{"formula": "BaCu2Si2O7", "sg": "Pnma", "xc": "r²SCAN", "maximum spin polarization of the current over all directions [%]": 0.00, "maximum altermagnetic splitting ΔE_max [eV]": 0.00, "average AM spin splitting [eV]": 0.000, "energy by which the lowest altermagnetic ordering is favored over its best non-AM competitor [meV per magnetic atom]": -0.3}
{"formula": "InSb", "sg": "No. 51", "xc": "r2SCAN+rVV10", "cell volume per atom [Å³ per atom]": 35.7, "experiment": "InSb (F-43m): volume = 33.85 Å³/atom (diffraction)"}
{"formula": "SnInAu2ScTh", "sg": "No. 115", "xc": "r²SCAN", "density [g/cm3]": 9.97, "energy relative to competing phases [meV per atom]": 41, "atomisation energy per atom [eV/atom]": 4.50}
{"formula": "CrBiGeO5", "sg": "No. 55", "xc": "r2SCAN+U", "formation energy from the elements [eV/atom]": -1.93}
{"formula": "MoFeCsO5", "sg": "No. 33", "xc": "r²SCAN", "formation energy from the elements [eV/atom]": -2.02}
{"formula": "Ni2Pd5Cu4Au", "sg": "P4/mmm", "xc": "GGA-PBEsol", "bulk modulus K [GPa]": 190}
{"formula": "alpha-CsHF2 (100) surface", "xc": "r²SCAN", "γ_surf [J/m^2]": 0.19}
{"formula": "Ba2SrIrO6", "sg": "C2/m", "xc": "r²SCAN", "cell volume per atom [Å³ per atom]": 15.7, "experiment": "Ba2SrIrO6 (R-3m): volume = 15.63 Å³/atom (298 K, diffraction)"}
{"formula": "Co5Al", "sg": "P-62m", "xc": "r²SCAN", "cell volume per atom [Å³ per atom]": 11.1}
{"formula": "zinc-blende VN", "sg": "F-43m", "case": "(111) surface", "xc": "r²SCAN", "γ_surf [J/m^2]": 1.49}
{"formula": "Ga2Ta", "sg": "No. 65", "xc": "the learned potential PET-MAD, at its own relaxed structure and not DFT's", "equilibrium volume predicted by a machine-learned interatomic potential [Å³ per atom]": 16.04, "E_f (MLIP energies, MLIP-relaxed geometries) [eV/atom]": -0.186, "ML-potential decomposition energy (negative if stable, all structures relaxed with the same potential) [meV per atom]": 97}
{"formula": "HfFeGe", "sg": "P-62m", "xc": "r²SCAN", "shear elastic modulus [GPa]": 85, "tensile modulus [GPa]": 213}
{"formula": "AlFeSi", "sg": "No. 129", "xc": "r²SCAN", "shear elastic modulus [GPa]": 87, "tensile modulus [GPa]": 214}
{"formula": "Pd3Te2", "sg": "R32", "xc": "r²SCAN", "bulk modulus K [GPa]": 86}
{"formula": "Nb4Si", "sg": "No. 148", "case": "nonmagnetic calculation", "xc": "r²SCAN", "formation energy from the elements [eV/atom]": -0.35}
{"formula": "ZrGa2AgO6", "sg": "No. 10", "xc": "r²SCAN", "cell volume per atom [Å³ per atom]": 15.4}
{"formula": "Fe4GeO8", "sg": "No. 160", "xc": "r²SCAN", "cell volume per atom [Å³ per atom]": 10.8}
{"formula": "beta-Mg3As2", "sg": "P-3m1", "xc": "r²SCAN", "bulk modulus K [GPa]": 59}
{"formula": "Ba2Mg3O5", "sg": "Pmmn", "xc": "r2SCAN+rVV10", "magnetic moment [μB per atom]": 0.00}
{"formula": "In4C3PH11F12", "sg": "No. 8", "xc": "r²SCAN", "bulk modulus K [GPa]": 43}
{"formula": "TiWFe3Be", "sg": "P63mc", "xc": "r²SCAN", "maximum magnetic moment on an individual atom [μB]": 2.07, "magnetisation μ_0M [T]": 0.00, "absolute spin polarisation at the Fermi level [%]": 0.00, "ferromagnetic stabilization energy relative to the lowest competing magnetic order [meV per magnetic atom]": -23}
{"formula": "Zn4Rh4La3", "sg": "No. 71", "xc": "r²SCAN", "shear elastic modulus [GPa]": 22, "tensile modulus [GPa]": 61}
{"formula": "Fe3Mo4Ti", "sg": "No. 166", "case": "double counting: fixed, kelvin: 600", "xc": "PBEsol+DMFT at 600 K with a fixed double counting", "magnetic-ion share of the DMFT DOS at the gap edge where that share is smaller (0 if gapless or if a wide band sets the gap) [%]": 0.00}
{"formula": "HfFe2CdAg4O8", "sg": "No. 12", "xc": "r²SCAN", "shear elastic modulus [GPa]": 31, "tensile modulus [GPa]": 86}